NaNbO3 [R3c], (11-20) surface, 5.5 Å film by BLYP → ionization energy 5.40 eV
CoTe2 [P-3m1] by LDA → near-Fermi-level density of states (DOS, window half-width ≈ 0.2 eV) 0.524 states/eV per atom, Fermi velocity averaged over the Fermi surface 5.483 10⁵ m/s
TiNb<sub>2</sub>CN<sub>2</sub> [I4mm, No. 107], substitutional O on the N site (O<sub>N</sub>) (next to 5 Nb and 1 Ti), x_O = 25% by r2SCAN → near-Fermi-level density of states (DOS, window half-width ≈ 0.4 eV) 0.388 states/eV per atom
Al<sub>3</sub>P<sub>2</sub>As [Pmn2<sub>1</sub>, No. 31] by HSE06@PBE → computed bandgap energy 1.99 eV
α-SnSe [Pnma, No. 62], free-standing 2D crystal, 2L by rev-vdW-DF2 → CBM depth below vacuum 3.72 eV [expt.: SnSe (orthorhombic (GeS-type, Pnma)): electron affinity = 4.03 eV ((100) face, photoemission plus optical absorption)]
B4P3N [P-43m] by GW (G0W0 from PBE) → computed bandgap energy 1.36 eV
Ca2P [R-3m], (11-20) surface, 6.2 Å film by PBE → E<sub>vac</sub> − E<sub>F</sub> 2.81 eV
rutile GeO<sub>2</sub>, substitutional Bi on the Ge site (Bi<sub>Ge</sub>), 1/8 substitution by r²SCAN+rVV10 (remark: doubtful: it includes the strain energy of another functional's geometry) → substitution energy 4.64 eV
Cd<sub>2</sub>HgSeTe<sub>2</sub>(11-20) [P3m1, No. 156], 9.0 Å thick film by PBEsol → surface energy γ 0.23 J/m²
Y2O3 [R-3c], (0001) surface, 10.0 Å film by PET-OMat-S (machine-learned potential) → surface energy γ 1.32 J/m² [expt.: Y2O3 (cubic, Ia-3): mean surface energy = 1.66 J/m² (surface enthalpy)]
In2Ga14As15Se [P1] by PBEsol → a 7.762 Å, b 8.135 Å, c-axis lattice parameter 12.55 Å
NiAl intermetallic, (110)-cut slab, ~12 Å thick, outermost Al replaced by Cu by PBE → average nearest-neighbour interatomic distance 2.449 Å, thickness between the outermost atoms 10.13 Å, first-neighbor distance from a substitutional site to the film's host atoms 2.500 Å
Mo2S2SeTe [P3m1], Sb substituting for Se, 1 in 4 by r²SCAN+rVV10 (remark: doubtful: it includes the strain energy of another functional's geometry) → substitution energy 1.80 eV
Na2Au [I4/mcm], (100) surface, 7.4 Å film by r²SCAN+SOC → computed bandgap energy 0.00 eV
CuNi<sub>3</sub>Zn<sub>4</sub> intermetallic [I4/mmm, No. 139], biaxially strained by +1.6% in the (001) plane by r²SCAN+rVV10 → near-Fermi-level density of states (DOS, window half-width ≈ 0.4 eV) 0.374 states/eV per atom
Al<sub>6</sub>PAs<sub>5</sub> [P3m1, No. 156], neutral Al vacancy defect (Vac<sub>Al</sub>) (site 6 of 6), 48-atom supercell by PBEsol → avg. 1NN radial relaxation around the defect (+ outward, − inward) -0.114 Å, maximum host-atom displacement Δr<sub>max</sub> 0.131 Å